According to r2SCAN+rVV10, Mo$_{4}$Te$_{5}$Se$_{3}$ (P3m1) has a mean atomic volume of 23.7 A^3/atom. At the PBE level, SrIn4As4 (P-3m1) shows a magnetic moment of 0.00 μ_B/atom. According to PBEsol+U+V (U and V by linear response), LiCo2Mn3O8 (C2/m) (element: Mn) has a highest PBEsol+U+V on-site magnetic moment of 3.35 μ_B. At the r²SCAN level, CdCrSe$_{2}$ (Cm) (remark: the magnetic order is undecided) shows a maximum local magnetic moment of 3.54 μ_B, a saturation magnetization of 0.48 T, an absolute value of the spin polarization at E$_{F}$ of 100 % and an energetic preference for ferromagnetism over the lowest-lying alternative ordering of 1 meV per magnetic atom. According to r²SCAN, RbMnSe$_{2}$ (I$\bar{4}$m2) has a maximum local magnetic moment of 3.94 μ_B, a saturation magnetization of 0.41 T, an absolute value of the spin polarization at E$_{F}$ of 100 % and an energetic preference for ferromagnetism over the lowest-lying alternative ordering of 34 meV per magnetic atom. According to r²SCAN, LiScMg$_{2}$ (Fm$\bar{3}$m) has a magnetic moment of 0.00 μ_B/atom. According to r²SCAN, NaAlSn$_{2}$S$_{6}$ (I$\bar{4}$2d) has a mean atomic volume of 27.2 A^3/atom. At the r2SCAN+rVV10 level, Rb$_{4}$Tl$_{3}$In$_{3}$ (Imm2) shows a density of 5.77 g/cm³, an E$_{coh}$ of 2.04 eV per atom and a density of states at the Fermi level of 0.017 per eV per atom. At the r²SCAN level, Y$_{3}$Mn$_{5}$Fe (P1) shows a density of 5.64 g/cm³, an energy above the convex hull of competing phases of 47 meV per atom, an E$_{coh}$ of 3.71 eV per atom and a density of states at the Fermi level of 0.77 per eV per atom. Experimentally, ZnF2 (P42/mnm) has a formation enthalpy of -764.4 kJ/mol (298 K, fluorine bomb calorimetry). According to r2SCAN+rVV10, zinc(II) fluoride (R$\bar{3}$m) (spin-unpolarized) has a heat of formation of -2.53 eV per atom. According to r²SCAN, CuNiO$_{2}$ (Cmcm) has a heat of formation of -0.94 eV per atom. According to PBEsol+DMFT at 600 K, paramagnetic, Mn$_{4}$B$_{6}$O$_{13}$ (I$\bar{4}$3m) (double counting: following, kelvin: 600) has a PM-phase electronic gap within DMFT of 4.6 eV, a largest PM-state long-lived site magnetic moment along one axis calculated with DMFT of 4.8 μ_B and a max. local √⟨m_z²⟩ (DMFT) of 4.86 μ_B. According to r2SCAN+rVV10, Pt$_{2}$HgPo$_{3}$ (P$\bar{3}$m1) has a magnetic moment of 0.00 μ_B/atom. According to r²SCAN, ZnZrTa2O8 (P2) has a magnetic moment of 0.00 μ_B/atom. According to r²SCAN, CaHfF6 (P3) has a magnetic moment of 0.00 μ_B/atom. At the r2SCAN+rVV10 level, PbThF$_{6}$ (Pmn2$_{1}$) shows a mean atomic volume of 14.5 A^3/atom. At the r2SCAN+U level, Sr2MnWO6 (I4/m) shows a heat of formation of -2.78 eV per atom. Experiment gives LiH3O2 (C2/m) a volume of 7.59 Å³/atom (diffraction). According to r2SCAN+rVV10, LiOH·H$_{2}$O (Cm) has a mean atomic volume of 7.4 A^3/atom. According to r²SCAN, Lu$_{2}$BeO$_{4}$ (Cmc2$_{1}$) has a magnetic moment of 0.00 μ_B/atom. According to r²SCAN, Ba2EuMoO6 (Fm-3m) has a maximum local magnetic moment of 6.27 μ_B, a saturation magnetization of 0.53 T and an energetic preference for ferromagnetism over the lowest-lying alternative ordering of 30 meV per magnetic atom. At the PET-MAD, anharmonic (SCPH), on a structure that the potential relaxed and DFT didn't level, CaNi$_{5}$Si$_{3}$ (Cmcm) (temperature: 300) shows a lowest static phonon frequency in the supercell at 300 K (SCPH, machine-learned potential) of 52 cm⁻¹, a SCPH static frequency of the lowest cell-doubling phonon at 300 K with an MLIP of 64 cm⁻¹, an anharmonicity metric σ$_{A}$ (MLFF-based SCPH, T = 300 K) of 0.20, a vibrational free energy at 300 K from SCPH with a machine-learned potential of 8.5 meV per atom and a temperature above which the structure is dynamically stable by SCPH with a machine-learning interatomic potential of 0.0 K. At the r2SCAN+U+V (U and V by linear response) level, Ba5Mn2Te2F10 (R-3m) (element: Mn) shows a largest magnetic moment on any atom calculated with r2SCAN+U+V of 4.57 μ_B. At the r2SCAN+rVV10 level, PtPaSe$_{4}$ (P2/m) shows a mean atomic volume of 24.6 A^3/atom. According to r²SCAN, Cs2KNbSn5 (Cmcm) has a mean atomic volume of 40.2 A^3/atom. At the PBE level, TcBe2 (P63/mmc) shows a heat of formation of -0.39 eV per atom. According to r²SCAN, UZrN2 (R-3m) has a −ΔE$_{rxn}$ with H2O(s) of 1.94 eV per molecule. At the r²SCAN level, LaCu$_{4}$Si$_{4}$ (Cmcm) (spin-unpolarized) shows a density of 6.00 g/cm³, an E$_{coh}$ of 4.45 eV per atom and a density of states at the Fermi level of 0.294 per eV per atom. At the r2SCANh level, TlBiHf$_{2}$O$_{6}$ (R3) shows a heat of formation of -2.64 eV per atom. At the r²SCAN level, ThFe$_{8}$Ga$_{4}$ (I4/mmm) shows a heat of formation of -0.20 eV per atom. In experiments on SrGeO3 (C2/c), the volume is 15.91 Å³/atom (293 K, diffraction). At the r²SCAN level, SrGeO3 (Pm-3m) shows a mean atomic volume of 11.0 A^3/atom. At the r²SCAN level, Os2HfGe (Fm-3m) (no spin) shows a G of 101 GPa and an elastic modulus (E) of 267 GPa. According to PBE, HfMn (Pm$\bar{3}$m) has a density of 12.14 g/cm³, an energy above the convex hull of competing phases of 76 meV per atom, an E$_{coh}$ of 5.26 eV per atom and a density of states at the Fermi level of 1.15 per eV per atom.